ordered BaZr₀.₅Ti₀.₅O₃ (P4/mmm, #123) was studied in DFT (LDA), where its theoretical smallest valence-to-conduction band gap at the same k-point equals 1.984 eV.
Within DFT-PBEsol, ordered Sn₀.₅Ge₀.₂₅Si₀.₂₅O₂ (Pm, #6) is found to have a theoretical smallest valence-to-conduction band gap at the same k-point of 1.137 eV.
Ga2AlN3 (P63mc) was studied in RPBE, where its theoretical smallest valence-to-conduction band gap at the same k-point equals 2.661 eV. Experimentally, Ga2AlN3 (alloy, P63mc) has a band gap of 4.09 eV (film, photoluminescence peak).
CsLiTa2O6 (Fm-3m) was studied in DFT-HSE06, where its theoretical smallest valence-to-conduction band gap at the same k-point equals 3.445 eV.
Within GW (G0W0@PBE), MgH₄O₂Cl₂ (C2/m, #12) ([001], [010] shear strain component = +1.12%) is found to have a theoretical smallest valence-to-conduction band gap at the same k-point of 8.454 eV.
Within DFT-PBE, a sheet of MoS₂ (in-plane strain: +4.5%, biaxial) is found to have a theoretical smallest valence-to-conduction band gap at the same k-point of 1.260 eV.
Within DFT-PBE, Sr₂AlNbO₆ (P4/mmm, #123) is found to have a theoretical smallest valence-to-conduction band gap at the same k-point of 1.146 eV.
In₂GaYN₄ (Pm, #6) was studied in DFT-PBEsol, where its theoretical smallest valence-to-conduction band gap at the same k-point equals 0.740 eV.
InGaO₃ (R32, #155) (-1.5% (0001) biaxial strain) was studied in HSE06@PBE, where its theoretical smallest valence-to-conduction band gap at the same k-point equals 3.128 eV. As measured, unstrained InGaO3 (β-Ga2O3 type, C2/m) has a band gap of 3.3 eV (approximate).
2H-CuInO₂ ([112̄0], [0001] shear strain component = +2.4%) was studied in PBE0, where its theoretical smallest valence-to-conduction band gap at the same k-point equals 3.184 eV.
ordered InAs₀.₅P₀.₅ (P4̄m2, #115) was studied in PBE0, where its theoretical smallest valence-to-conduction band gap at the same k-point equals 1.267 eV.
ordered Cd₀.₂Hg₀.₂Zn₀.₆Te (Cm, #8) (under uniaxial strain of +1% in the [001] direction) was studied in PBE+D4, where its theoretical smallest valence-to-conduction band gap at the same k-point equals 0.496 eV.